Relaxed structures from a DFT study of InSb (F-43m) with Ge on 6.25% of the Sb sites (9.0×10²⁰ cm⁻³); periodic array of neutral dopants, at the undoped r2SCAN+rVV10 lattice

They can include metastable forms, forms that only their symmetry keeps from distorting, and reference structures, such as a clean host or a free molecule. Many lattices were held, and may come from another functional.

A doped cell (GeIn16Sb15), relaxed in r2SCAN on the undoped crystal's lattice:
{"group": "I-43m", "cell": {"a": 13.041}, "sites": [["Ge", "2a", 0, 0, 0], ["In", "8c", 0.1166, 0.1166, 0.8834], ["In", "24g", 0.1257, 0.1257, 0.3742], ["Sb", "6b", 0, 0, 0.5], ["Sb", "24g", 0.0015, 0.2482, 0.7518]]}
